rhombohedral In2Al2PAs3 (R3m, #160) | r²SCAN (remark: without LO-TO splitting) | highest Γ-point phonon frequency 373 cm^-1
orthorhombic SiCN2 (Pmn2_1, #31), (001) biaxial strain, ε_∥ = +3%, ε_⊥ = 0 | r²SCAN (remark: without LO-TO splitting) | highest Γ-point phonon frequency 1124 cm^-1
tetragonal La2CdCu (P4/mmm, #123), lattice parameters set to La2AgCu values | PET-OMat-S (machine-learned potential) (remark: without LO-TO splitting) | highest Γ-point phonon frequency 114 cm^-1
chalcopyrite AgInTe2 | LDA (remark: without LO-TO splitting) | highest Γ-point phonon frequency 176 cm^-1; vs experiment: highest zone-centre phonon = 168 cm⁻¹ (far-infrared reflectivity)
tetragonal TiAg2Sb (P4/mmm, #123) | HSE06 (remark: without LO-TO splitting) | highest Γ-point phonon frequency 227 cm^-1
orthorhombic Ca2RuIrGaSi (Pmm2, #25), +6.75% [010]/[100] shear strain | r²SCAN (remark: without LO-TO splitting) | highest Γ-point phonon frequency 364 cm^-1
tetragonal RuCd2 (P4/mmm, #123), lattice parameters set to RuIn2 values | r²SCAN (remark: without LO-TO splitting) | highest Γ-point phonon frequency 230 cm^-1
cubic RbLiSO4 (F-43m, #216) | SevenNet-0 (machine-learned potential) (remark: without LO-TO splitting) | highest Γ-point phonon frequency 1070 cm^-1
triclinic SnTiSiGeO7 (P1, #1) | HSE06 (remark: without LO-TO splitting) | highest Γ-point phonon frequency 951 cm^-1
HgZnS2 (Pna21), +2% biaxial strain in the (001) plane, other dimensions held | PET-MAD-S 1.6 (machine-learned potential) (remark: without LO-TO splitting) | highest Γ-point phonon frequency 303 cm^-1
cubic LaCu3B (Pm-3m, #221) | PET-OMAD-S (machine-learned potential) (remark: without LO-TO splitting) | highest Γ-point phonon frequency 445 cm^-1
tetragonal Mn4C5 (I4/m, #87) | MACE-MPA-0 (machine-learned potential) (remark: without LO-TO splitting) | highest Γ-point phonon frequency 441 cm^-1
PbHg2MgTe4 (I-4), on the lattice of CdHg2MgTe4 | r²SCAN (remark: without LO-TO splitting) | highest Γ-point phonon frequency 267 cm^-1
tetragonal RuPtGa2 (P4/mmm, #123) | PET-MAD-S 1.6 (machine-learned potential) (remark: without LO-TO splitting) | highest Γ-point phonon frequency 235 cm^-1
tetragonal Cu2GaBTe4 (I-4, #82), uniaxial [100] strain of +1% | PBEsol (remark: without LO-TO splitting) | highest Γ-point phonon frequency 491 cm^-1
monoclinic MgSnO3 (P2_1/m, #11), (001) biaxial strain, ε_∥ = +3%, ε_⊥ = 0 | rVV10 (remark: without LO-TO splitting) | highest Γ-point phonon frequency 673 cm^-1